| formula | space group | system | measured | theory | remark | volume [Å³/atom] |
|---|---|---|---|---|---|---|
| ordered Cd₀.₅Hg₀.₅Se | P4̄m2, #115 | -0.5% equibiaxial strain in (001) | - | Stillinger-Weber (force field) | - | 27.8 |
| GeSb₂Se₄ | I4̄m2, #119 | - | - | DFT-LDA | - | 24.9 |
| TaNbCr4 | F-43m | +2% biaxial strain in the (001) plane | - | DFT (PBEsol) | - | 13.6 |
| Ag-Cu-Al compound AgCuAl₂ | P6̄m2, #187 | - | - | EAM (force field) | doubtful: it relaxed to a cell whose proportions differ from the given one's by over 8% | 15.6 |
| 14H-SiC | - | - | volume 10.35 Å³/atom (diffraction) | MACE-MPA-0 (machine-learned potential) | - | 10.6 |
| SnGeS2 | P4/mmm | - | - | PET-OMAD-S (machine-learned potential) | - | 21.4 |
| TaNb₅As₂P₄ | Imm2, #44 | under uniaxial strain of +0.5% in the [001] direction | - | SevenNet-0 (machine-learned potential) | - | 16.8 |
| barium strontium titanium oxide (BaSrTi₂O₆) | Amm2, #38 | -1.5% equibiaxial strain in (001) | - | DFT (PBE) | - | 13.2 |
| CuGeSb2Te5 | P3m1 | -0.5% uniaxial strain along [1-100] | - | rev-vdW-DF2 | - | 28.2 |
| ordered ZnS₀.₆Se₀.₄ | Cm, #8 | - | - | Stillinger-Weber (force field) | - | 21.1 |
| indium gallium oxide (InGaO₃) | R3c, #161 | - | InGaO3 (P63/mmc): volume 11.42 Å³/atom (diffraction) | DFT (PBEsol) | - | 11.1 |
| PdPtSbP | P3m1, #156 | - | - | PET-OMAD-S (machine-learned potential) | - | 18.1 |
| Sn-Mg compound SnMg | Fm3̄m, #225 | - | - | DFT-LDA | - | 25.4 |
| calcium iron molybdenum antimonide (Ca₂FeMoSb₄) | P4̄m2, #115 | at a pressure of 6 GPa | - | PET-OMat-S (machine-learned potential) | - | 22.4 |
| hafnium zirconium niobium nitride (HfZrNb₃N₅) | Imm2, #44 | - | - | DFT (PBE) | - | 11.2 |
| iridium platinum oxide (IrPtO₄) | Cmmm, #65 | - | - | SevenNet-0 (machine-learned potential) | - | 11.2 |